* Li4Au2SnPb in R3m: PBE formation energy -0.47 eV per atom
* rhombohedral ScNbPS$_2$ in R3m, no. 160, -1% (0001) biaxial strain: PBE+D3(BJ) density of states within about 0.2 eV of the Fermi level 0.426 states/eV per atom, energy relative to the unstrained cell 2.222 meV/atom, mean in-plane stress, positive in tension -1.830 GPa
* ScNi5 in P6/mmm, -1.2% biaxial strain in the (10-10) plane: SevenNet-0 (machine-learned potential) volume 12.6 Å³ per atom; vs lab value: unstrained ScNi5 (P6/mmm): volume 12.34 Å³/atom (diffraction)
* orthorhombic VPtNi in Pmmm, no. 47: MACE-MPA-0 (machine-learned potential) volume 13.2 Å³ per atom
* trigonal InAl$_2$BN$_4$ in P3m1, no. 156: TPSS volume 10.7 Å³ per atom
* monoclinic MgZn$_4$CdS$_6$ in C2, no. 5: PBE0@PBE calculated smallest direct gap 3.955 eV
* monoclinic Y$_2$O$_3$ in P2$_1$/m, no. 11: MACE-MPA-0 (machine-learned potential) volume 14.1 Å³ per atom; vs lab value: Y2O3 (Ia-3): volume 14.87 Å³/atom (diffraction)
* trigonal ordered Sn$_{0.5}$Si$_{0.125}$Ge$_{0.375}$ in P3m1, no. 156: AM05 (remark: doubtful) density of states within about 0.2 eV of the Fermi level 0.034 states/eV per atom
* monoclinic PtPdNi$_2$Si$_4$ in Pm, no. 6, +2.25% uniaxial deformation along [010]: PBEsol lattice constant a 5.311 Å, lattice constant b 3.494 Å, lattice constant c 5.737 Å, density 8.286 g/cm³, mean distance to the nearest neighbour 2.320 Å, shortest distance from Si to its first shell of neighbours 2.296 Å
* triclinic ZrGe$_2$S$_2$O$_4$ in P1, no. 1: r2SCAN hole mass (harmonic mean over directions) 1.743 m_e
* hexagonal HfWN$_2$ in P-6m2, no. 187, -0.8% uniaxial deformation along [0001]: PBE lattice constant a 2.972 Å, lattice constant c 5.707 Å, density 14.85 g/cm³, mean distance to the nearest neighbour 2.193 Å, shortest distance from N to its first shell of neighbours 2.153 Å, longest distance from N to its first shell of neighbours 2.599 Å
* orthorhombic ordered Sn$_{0.1}$Ge$_{0.9}$ in Imm2, no. 44: r2SCAN density of states within about 0.2 eV of the Fermi level 0.009 states/eV per atom
* rhombohedral ordered AlAs$_{0.5}$Sb$_{0.5}$ in R3m, no. 160: PBE (remark: without LO-TO splitting) highest zone-center phonon 346 cm⁻¹
* tetragonal Ti$_2$CS$_2$ in I4/mmm, no. 139, -0.5% (001) biaxial strain: optB88-vdW (remark: doubtful) density of states within about 0.2 eV of the Fermi level 0.235 states/eV per atom
* HfZrC2 in P4/mmm: PBE density of states within about 0.2 eV of the Fermi level 0.141 states/eV per atom, shear modulus (Hill average) 171.0 GPa, Young's modulus (Hill average) 410.6 GPa, elastic constant C11 450.8 GPa, elastic constant C12 130.5 GPa, elastic constant C13 104.0 GPa
* rhombohedral Pb$_2$Si$_3$C$_4$Ge in R3m, no. 160: rev-vdW-DF2 density 6.683 g/cm³, mean distance to the nearest neighbour 2.053 Å, lattice constant a 3.214 Å, lattice constant c 51.59 Å, mean distance from the Pb site to its first shell of neighbours 2.258 Å
* Sn in Fd-3m, at 8 GPa: PBEsol (remark: doubtful: the gap is so narrow that the bands may be crossed or inverted) calculated smallest direct gap 0.118 eV; vs lab value: Sn (Fd-3m) at ambient pressure: band gap 0 eV (at an unstated temperature)
* MnCoTe2 in P-3m1: PBEsol (remark: doubtful: it relaxed to a cell whose proportions differ from the given one's by over 8%) density of states within about 0.2 eV of the Fermi level 0.794 states/eV per atom, mean Fermi velocity 3.298 10⁵ m/s, spin polarisation near the Fermi level -12.32 %, largest spin moment on one atom 3.268 μB
* tetragonal CoPtCu in I4mm, no. 107: MACE-MPA-0 (machine-learned potential) volume 13.1 Å³ per atom
* orthorhombic CoCuGeSi in Pmc2$_1$, no. 26: optB88-vdW density of states within about 0.2 eV of the Fermi level 0.318 states/eV per atom
* tetragonal ordered Cd$_{0.2}$Hg$_{0.8}$Te in I-4m2, no. 119: r2SCANh calculated smallest direct gap 0.169 eV; vs lab value: Cd0.2Hg0.8Te (alloy, F-43m): band gap 0.16 eV (298 K, optical absorption)
* tetragonal Na$_2$La$_2$Si$_3$O$_{10}$ in I4/mmm, no. 139, -0.8% (001) biaxial strain: r2SCAN lattice constant a 3.499 Å, lattice constant c 29.57 Å, density 5.210 g/cm³, mean distance to the nearest neighbour 1.887 Å, shortest distance from Na to its first shell of neighbours 2.288 Å, longest distance from Na to its first shell of neighbours 2.489 Å
* tetragonal SrTiN$_2$ in P4/nmm, no. 129: HSE06 calculated band gap 1.86 eV; vs lab value: band gap 1.63 eV (polycrystal, optical absorption edge)
* tetragonal SnIn$_2$Te$_4$ in I-4m2, no. 119: PET-OMAD-S (machine-learned potential) formation energy -0.18 eV per atom